Simulation summary

C14H4S12 [No. 2], under an applied pressure of 4 GPa
functional: r²SCAN+rVV10
cell volume per atom: 13 Å³ per atom
lab value: C14H4S12 (P-1) at ambient pressure: volume = 15.67 Å³/atom (292 K, diffraction)

InGa5Al2P2As6 [No. 42], biaxial ε_∥ = -1.5%, (001) plane
functional: PET-OMat-S (machine-learned potential)
cell volume per atom: 23 Å³ per atom

Bi3In3ZrTe8 [No. 166]
functional: PBEsol
cell volume per atom: 33 Å³ per atom

AuInGeSe4 [I-4]
functional: WC
cell volume per atom: 26 Å³ per atom

UCo2Si2 [No. 129]
functional: r2SCAN
remark: doubtful: the cell isn't fully relaxed
cell volume per atom: 14 Å³ per atom

Mn2CoPtNi2 [P4mm]
functional: PET-OMat-S (machine-learned potential)
cell volume per atom: 13 Å³ per atom

MnFe4Co2Pt [No. 139]
functional: PBEsol
cell volume per atom: 12 Å³ per atom

Mg3CuN [No. 221]
functional: LDA
cell volume per atom: 14 Å³ per atom

TiAl2 [I41/amd], +2% biaxial strain in the (001) plane
functional: PET-OMAD-S (machine-learned potential)
cell volume per atom: 16 Å³ per atom
lab value: unstrained TiAl2 (Cmmm): volume = 16.09 Å³/atom (diffraction)

dicalcium stannate [No. 55], biaxial ε_∥ = -1.5%, (010) plane
functional: PBEsol+D3(BJ)
cell volume per atom: 13 Å³ per atom
lab value: unstrained Ca2SnO4 (Pbam): volume = 13.02 Å³/atom (diffraction)

Ba2PtCuSb2 [No. 187]
functional: MACE-MPA-0 (machine-learned potential)
cell volume per atom: 30 Å³ per atom

CdHg2Zn2S5 [R3m], at 4 GPa
functional: PET-OMAD-S (machine-learned potential)
cell volume per atom: 21 Å³ per atom

Ba3GeS4 [No. 123]
functional: PBEsol
cell volume per atom: 29 Å³ per atom

Au2CdSiSe3Te [No. 8]
functional: PBEsol
cell volume per atom: 26 Å³ per atom

dialuminum tritelluride [No. 109]
functional: HSE06
cell volume per atom: 36 Å³ per atom

lanthanum zirconium oxide [No. 12], biaxial ε_∥ = -1.5%, (001) plane
functional: r2SCAN
cell volume per atom: 18 Å³ per atom
lab value: unstrained La2Zr2O7 (Fd-3m): volume = 14.26 Å³/atom (diffraction)

Sc3Hf2TaPt6 [No. 65]
functional: PBEsol
cell volume per atom: 17 Å³ per atom

WMoCo [No. 44]
functional: PBEsol
cell volume per atom: 14 Å³ per atom

Sc3Cd2In [No. 123], biaxial ε_∥ = -1.2%, (100) plane
functional: PBEsol
cell volume per atom: 21 Å³ per atom

double perovskite Ba2UZnO6
functional: SevenNet-0 (machine-learned potential)
cell volume per atom: 15 Å³ per atom

Sr5Bi2OTe [No. 123]
functional: SevenNet-0 (machine-learned potential)
cell volume per atom: 34 Å³ per atom

SrAgAs [P63/mmc]
functional: HSE06
cell volume per atom: 25 Å³ per atom
lab value: volume = 24.55 Å³/atom (diffraction)

MgSiCo2 [No. 225]
functional: LAK
cell volume per atom: 11 Å³ per atom

NpOSe [P4/nmm], +2.4% uniaxial strain along [100]
functional: PBEsol
cell volume per atom: 17 Å³ per atom
lab value: unstrained NpOSe (P4/nmm): volume = 17.31 Å³/atom (100 K, diffraction)

Sc3GaAl4N8 [No. 8], biaxial ε_∥ = +2%, (010) plane
functional: MACE-MPA-0+D3(BJ) (machine-learned potential)
cell volume per atom: 12 Å³ per atom

Mg2GeSiO6 [No. 9], +2.4% [001] uniaxial strain
functional: MACE-MPA-0 (machine-learned potential)
cell volume per atom: 11 Å³ per atom

Si3C4 [C2/m]
functional: r2SCAN
cell volume per atom: 10 Å³ per atom

Cs2NaZnF6 [Fm-3m]
functional: HSE06
cell volume per atom: 17 Å³ per atom

Ga4B3N7 [No. 160]
functional: PET-OMat-S (machine-learned potential)
cell volume per atom: 9 Å³ per atom

Ca4SbS2Cl [No. 139]
functional: PET-OMAD-S (machine-learned potential)
cell volume per atom: 25 Å³ per atom

MoW3Rh8 [Pm]
functional: MACE-MPA-0 (machine-learned potential)
cell volume per atom: 15 Å³ per atom

Sr3Ga3Ge2TaO14 [No. 150], biaxial ε_∥ = +1%, (0001) plane
functional: r2SCAN
cell volume per atom: 14 Å³ per atom